{"formula": "Sr2CuN2O8", "sg": "C2/m", "xc": "LDA", "theoretical energy gap [eV]": 0.0}
{"formula": "C18H16Cl2N4Pd", "sg": "#2", "case": "at 1.5 gigapascals", "xc": "DD-r²SCANH", "theoretical energy gap [eV]": 5.4}
{"formula": "NaBiTi2O6", "sg": "R3", "case": "+1.2% biaxial strain in the (0001) plane", "xc": "mBJ", "theoretical energy gap [eV]": 3.3, "experiment": "unstrained NaBiTi2O6 (alloy, R3c): band gap = 3.26 eV (diffuse reflectance)"}
{"formula": "Nb6NiGa", "sg": "Pm-3", "xc": "PBEsol+DMFT", "theoretical energy gap [eV]": 0.0}
{"formula": "Ge2Sn3ZnO6", "sg": "#99", "case": "at 0.5 gigapascals", "xc": "rVV10", "theoretical energy gap [eV]": 1.2}
{"formula": "NbMoW5", "sg": "Cm", "xc": "PBEsol", "remark": "doubtful: it relaxed to a cell whose proportions differ from the given one's by over 8%", "theoretical energy gap [eV]": 0.0}
{"formula": "Ga4NPAs2", "sg": "#25", "xc": "CAM-B3LYP", "theoretical energy gap [eV]": 3.3}
{"formula": "Fe2GaC", "sg": "#187", "case": "biaxially strained by -3% in the (10-10) plane", "xc": "HSE06", "theoretical energy gap [eV]": 0.0}
{"formula": "BAl4PSb4", "sg": "R3m", "xc": "LAK", "remark": "doubtful: the gap is so narrow that the bands may be crossed or inverted", "theoretical energy gap [eV]": 0.1}
{"formula": "In4NPAs2", "sg": "#156", "xc": "HSE06", "theoretical energy gap [eV]": 0.0}
{"formula": "TaS2", "sg": "R-3m", "xc": "vdW-DF-cx", "theoretical energy gap [eV]": 0.0}
{"formula": "Hf4FeCuP2", "sg": "#6", "case": "ε_[001] = +1%, uniaxial", "xc": "r²SCAN", "theoretical energy gap [eV]": 0.0}
{"formula": "KSeO4", "sg": "P-1", "case": "+2.25% uniaxial strain along [100], other dimensions held", "xc": "SCAN", "theoretical energy gap [eV]": 4.0}
{"formula": "Ba2CuInO3S", "sg": "#129", "case": "[110]–[001] shear strain: +3%", "xc": "MN15", "remark": "doubtful: the cells may differ in a second way, such as a distortion that only some of them made, so their differences needn't come from the stated change", "theoretical energy gap [eV]": 3.4}
{"formula": "Sr3Bi2S6", "sg": "#166", "case": "using the Sr3Bi2Se6 cell parameters", "xc": "LDA", "remark": "doubtful: a control may not isolate what it is meant to, or may not be quite as described", "theoretical energy gap [eV]": 1.2}
{"formula": "Ti4AgAl5", "sg": "#123", "case": "ε_[001] = +0.8%, uniaxial", "xc": "HSE06", "theoretical energy gap [eV]": 0.0}
{"formula": "MgHg2S3", "sg": "Cm", "case": "Cm order", "xc": "r²SCAN0", "theoretical energy gap [eV]": 2.2}
{"formula": "FeRh4AuGa2", "sg": "#123", "xc": "r²SCAN", "theoretical energy gap [eV]": 0.0}
{"formula": "Zn3Pb5S8", "sg": "#6", "xc": "r²SCAN", "theoretical energy gap [eV]": 1.2}
{"formula": "Ti2Co2In", "sg": "#127", "xc": "r²SCAN", "theoretical energy gap [eV]": 0.0}
{"formula": "CdTlSbS", "sg": "#160", "xc": "BLYP", "theoretical energy gap [eV]": 0.0}
{"formula": "RuIn2", "sg": "#70", "xc": "MVS", "theoretical energy gap [eV]": 0.0}
{"formula": "IrCoCu2Al6", "sg": "#156", "case": "[0001]–[1-100] shear strain: +6.75%", "xc": "HSE06", "theoretical energy gap [eV]": 0.0}
{"formula": "Ni3Ga", "sg": "#139", "case": "ε_[110] = -0.75%, uniaxial", "xc": "HSE06", "theoretical energy gap [eV]": 0.0, "experiment": "unstrained Ni3Ga (Cu3Au type, Pm-3m): band gap = 0 eV (a metal, no gap)"}